DFT results

In experiments on SrPbO3 (Pnma), the band gap is 1.76 eV (optical).
Task: estimate the DD-r2SCANH with spin-orbit coupling result for orthorhombic SrPbO<sub>3</sub>.
Answer: calculated band gap 1.85 eV

Task: estimate the r²SCAN result for rhombohedral Re<sub>3</sub>CN (space group R3m, No. 160).
Answer: calculated band gap 0.00 eV

Q: What does r²SCAN give for rhombohedral Ca<sub>3</sub>MgTcO<sub>6</sub> (space group R-3c, No. 167)?
A: The calculated band gap is 1.97 eV.

Task: estimate the HSE result for CrVOI2 (space group P42/mmc).
Answer: calculated band gap 1.54 eV

Q: What does HSE give for monoclinic PO<sub>2</sub>F (space group P2<sub>1</sub>, No. 4)?
A: The calculated band gap is 7.68 eV.

Task: estimate the r²SCAN result for hexagonal Au<sub>2</sub>InSn<sub>2</sub>Si<sub>3</sub> (space group P6<sub>3</sub>/mmc, No. 194).
Answer: calculated band gap 0.00 eV

Q: What does r2SCAN+rVV10 give for GaNbMoO7 (space group P-1)?
A: The calculated band gap is 2.18 eV.

Task: estimate the r²SCAN result for tetragonal NiPd<sub>5</sub>Hg<sub>4</sub> (space group P4/mmm, No. 123).
Answer: calculated band gap 0.00 eV

Q: What does r2SCAN+U+rVV10 give for CoSbO2(PO4) (space group P21/c)?
A: The calculated band gap is 2.68 eV.

Q: What does r2SCAN+U give for triclinic CoPd<sub>2</sub>ZrO<sub>6</sub> (space group P-1, No. 2)?
A: The calculated band gap is 0.15 eV.

Q: What does r2SCAN+rVV10 give for YMg2O2(PO4) (space group P-1)?
A: The calculated band gap is 5.04 eV.

Q: What does r2SCAN+U give for Mg3Ni2Mn3O8 (space group C222)?
A: The calculated band gap is 2.19 eV.

Task: estimate the r2SCAN+U result for triclinic NaNiMn<sub>12</sub>Fe<sub>3</sub>W<sub>6</sub>O<sub>36</sub> (space group P1, No. 1).
Answer: calculated band gap 1.61 eV

In experiments on Bi2Ti2O7 (Fd-3m), the band gap is 3.0 eV.
Q: What does HSE give for Bi2Ti2O7 (space group Fd-3m)?
A: The calculated band gap is 3.92 eV.

Task: estimate the r²SCAN result for trigonal W<sub>3</sub>SiN<sub>6</sub> (space group P3, No. 143).
Answer: calculated band gap 0.00 eV

Task: estimate the r²SCAN result for orthorhombic VCuSi<sub>2</sub> (space group Pmma, No. 51).
Answer: calculated band gap 0.00 eV

Q: What does HSE give for AlB3C3 (space group Pnma)?
A: The calculated band gap is 1.87 eV.

Q: What does HSE give for orthorhombic SrReO<sub>3</sub> (space group Pnma, No. 62)?
A: The calculated band gap is 2.54 eV.

Q: What does r²SCAN give for monoclinic Cu<sub>2</sub>MoO<sub>3</sub> (space group P2<sub>1</sub>, No. 4)?
A: The calculated band gap is 0.00 eV.

Task: estimate the r2SCAN+rVV10 result for GaHfSbO6 (space group P21/c).
Answer: calculated band gap 3.36 eV

Q: What does r2SCANh give for trigonal SrGa<sub>2</sub>O<sub>3</sub>Se (space group P-31c, No. 163)?
A: The calculated band gap is 3.73 eV.

Q: What does r2SCAN+rVV10 give for SbS2 (space group P21)?
A: The calculated band gap is 1.27 eV.

Q: What does HSE give for Rb2CrS2 (space group Immm)?
A: The calculated band gap is 2.69 eV.

Task: estimate the r2SCAN+U+rVV10 result for CoO₇SeW (space group P2₁/c).
Answer: calculated band gap 2.32 eV

Task: estimate the HSE result for orthorhombic MgW<sub>2</sub>MoN<sub>6</sub> (space group Cmcm, No. 63).
Answer: calculated band gap 0.00 eV

Task: estimate the HSE result for Be4P2Te (space group I-4m2).
Answer: calculated band gap 1.40 eV

Q: What does r²SCAN give for monoclinic AgPdNbO<sub>4</sub> (space group P2<sub>1</sub>/m, No. 11)?
A: The calculated band gap is 0.76 eV.

Task: estimate the r²SCAN result for tetragonal LiAgGeO<sub>2</sub> (space group P4<sub>2</sub>/mnm, No. 136).
Answer: calculated band gap 0.40 eV

Task: estimate the r²SCAN result for Sr4CoFeN4 (space group P21/m).
Answer: calculated band gap 0.31 eV

Task: estimate the r²SCAN result for FeGa2Al (space group P-421m).
Answer: calculated band gap 0.55 eV

Task: estimate the r²SCAN result for tetragonal CuCd<sub>2</sub>AlSe<sub>4</sub> (space group I-42m, No. 121).
Answer: calculated band gap 0.94 eV

Q: What does r²SCAN give for orthorhombic ordered In<sub>0.25</sub>Al<sub>0.75</sub>N (space group Pmn2<sub>1</sub>, No. 31)?
A: The calculated band gap is 3.16 eV.